r2SCAN meta-GGA predicts that NaBa₂Cu₃S₅ in C2/m has a calculated band gap of 0.6 eV.
r2SCAN0 gives CaI2 in P-3m1 a calculated band gap of 5.8 eV. Experiment gives it a band gap of 6.0 eV.
BEEF-vdW gives La2Ti2O7 in P21 a calculated band gap of 3.0 eV. In experiments on it, the optical gap is 4.0 eV.
PBE0 predicts that LiFePO₄ in Pnma has a calculated band gap of 5.0 eV.
r2SCANh predicts that GaCl₃ in C2/m has a calculated band gap of 5.7 eV.
evGW0 gives Pb2NbO2(SeO3)2Cl in P21 (on the r2SCAN structure) a calculated band gap of 4.7 eV. Experimentally, Pb2NbO2(SeO3)2Cl (monoclinic) has a band gap of 3.67 eV.
r2SCAN+U, with Gd³⁺ and U = 5 eV predicts that Ba₂GdInTe₅ in Cmc2₁ (structure relaxed with r2SCAN+rVV10) has a calculated band gap of 1.0 eV.
MS2 gives antifluorite Li2Se in Fm-3m a calculated band gap of 3.4 eV.
DFT (PBEsol) gives Bi₄Si₃O₁₂ in I-43d a calculated band gap of 4.0 eV. As measured, it has an optical gap of 4.35 eV (single crystal, transmission cut-off wavelength).
HSE06 hybrid DFT gives Hg₇InS₆Cl₅ in P-1 (structure relaxed with r2SCAN+rVV10) a calculated band gap of 2.5 eV. When Hg7InS6Cl5 (triclinic) is measured, the band gap is 2.54 eV.
HSE06 hybrid DFT gives BiSeI in Pnma (remark: it relaxed far from the starting structure) a calculated band gap of 2.3 eV. When it is measured, the optical gap is 1.3 eV (light polarised E parallel to c).
HSE06 hybrid DFT predicts that LiSrBO₃ in P2₁/c (structure relaxed at the r²SCAN level) has a calculated band gap of 6.2 eV. In experiments on LiSrBO3 (P21/c), the optical gap is 5.81 eV (powder, Gd-doped phosphor study, sol-gel, diffuse reflectance).